Calculated properties

When Ir4Ni5Pt [Amm2] is calculated with PET-OMat-S (machine-learned potential) (remark: without LO-TO splitting), the highest optical phonon frequency at Γ is 248 cm-1. We ran SCAN on tetragonal Ba<sub>2</sub>ZrSnO<sub>6</sub> [P4/mmm] (remark: without LO-TO splitting) and found that its highest optical phonon frequency at Γ is 708 cm-1. We ran SevenNet-0 (machine-learned potential) on Na2LiTiCl6 [P-3m1] (remark: without LO-TO splitting) and found that its highest optical phonon frequency at Γ is 306 cm-1. When B2 CuTi [Pm-3m] is calculated with DFT (PBEsol) (remark: without LO-TO splitting), the highest optical phonon frequency at Γ is 206 cm-1. We ran rVV10 on C4H10F4GeS2 [P21/c] (at 3 GPa) (remark: without LO-TO splitting) and found that its highest optical phonon frequency at Γ is 3125 cm-1. We ran MACE-MPA-0+D3(BJ) (machine-learned potential) on tetragonal AgIn<sub>4</sub>AlSe<sub>8</sub> [P-42m] (remark: without LO-TO splitting) and found that its highest optical phonon frequency at Γ is 344 cm-1. We ran PET-OMat-S (machine-learned potential) on monoclinic Ag<sub>2</sub>SbInTe<sub>4</sub> [C2] (remark: without LO-TO splitting) and found that its highest optical phonon frequency at Γ is 146 cm-1. We ran PBEsol+D3(BJ) on tetragonal RbKCdO<sub>2</sub> [I4mm] (remark: without LO-TO splitting) and found that its highest optical phonon frequency at Γ is 636 cm-1. When rhombohedral BaPbScNbO<sub>6</sub> [R3] is calculated with SevenNet-0 (machine-learned potential) (remark: without LO-TO splitting), the highest optical phonon frequency at Γ is 754 cm-1. When hexagonal ZnSe [P6<sub>3</sub>mc] (-2.4% uniaxial strain parallel to [11-20]) is calculated with DFT (r2SCAN) (remark: without LO-TO splitting), the highest optical phonon frequency at Γ is 249 cm-1. As measured, unstrained ZnSe (zinc blende, F-43m) has a highest zone-centre phonon of 205 cm⁻¹ (powder, 300 K, Raman scattering). When orthorhombic Ta<sub>3</sub>W<sub>3</sub>Mo<sub>2</sub> [Immm] is calculated with PET-OMat-S (machine-learned potential) (remark: without LO-TO splitting), the highest optical phonon frequency at Γ is 239 cm-1. When monoclinic Ca<sub>2</sub>USb<sub>2</sub>O<sub>10</sub> [C2/m] is calculated with DFT (PBEsol) (remark: without LO-TO splitting), the highest optical phonon frequency at Γ is 857 cm-1. We ran PET-OMat-S (machine-learned potential) on hexagonal SrAu<sub>3</sub>Ga<sub>2</sub> [P6/mmm] (remark: without LO-TO splitting) and found that its highest optical phonon frequency at Γ is 180 cm-1. When rhombohedral ZnNi<sub>5</sub> [R32] is calculated with PET-OMat-S (machine-learned potential) (remark: without LO-TO splitting), the highest optical phonon frequency at Γ is 282 cm-1. When rhombohedral LiZn<sub>5</sub>Ga<sub>4</sub> [R-3m] is calculated with DFT (PBEsol) (remark: doubtful: it relaxed to a cell whose proportions differ from the given one's by over 8%; without LO-TO splitting), the highest optical phonon frequency at Γ is 365 cm-1. When Cd6Ni [R-3] is calculated with hybrid DFT (HSE06) (remark: without LO-TO splitting), the highest optical phonon frequency at Γ is 147 cm-1.